Calculated properties

Q: What does HSEsol give for Hg2Cd2SeTe3 in Amm2?
A: The computed E_g^dir is 0.314 eV.

Q: What does DFT (PBEsol) give for Mg2Zn2SeTe3 in R3m?
A: The formation energy per atom is -0.7 eV atom⁻¹.

Q: What does PET-OMat-S (machine-learned potential) give for PbMgCd2TeSSe2 in P1?
A: The formation energy per atom is -0.7 eV atom⁻¹.

Q: What does HSE06 hybrid DFT give for Ga3CuP2S2 in P-4m2?
A: The computed E_g^dir is 1.853 eV and the m_h* (harmonic average over directions) is 0.397 m_0.

Task: estimate the r2SCAN meta-GGA result for Hf2C in P-31m.
Answer: theoretical density 12.64 g/cm^3, mean NN distance 2.287 Å, a-axis lattice constant 5.632 Å, lattice constant c 5.292 Å and average Hf-site bond length (3 nearest neighbors) 2.292 Å

Q: What does MN12-SX give for calcium molybdate in Cmcm?
A: The computed E_g^dir is 5.507 eV.
In the lab, CaMoO4 (tetragonal scheelite, I41/a) shows a band gap of 3.79 eV (powder, UV-vis diffuse reflectance).

Task: estimate the DFT (PBEsol) result for CdAg2Ce in Fm-3m (lattice parameters set to CeAg2In values).
Answer: min. optical phonon freq. at Γ (imag. as negative) 74.99 cm⁻¹

Task: estimate the rev-vdW-DF2 result for MoWSSe3 in P3m1.
Answer: computed E_g^dir 0.979 eV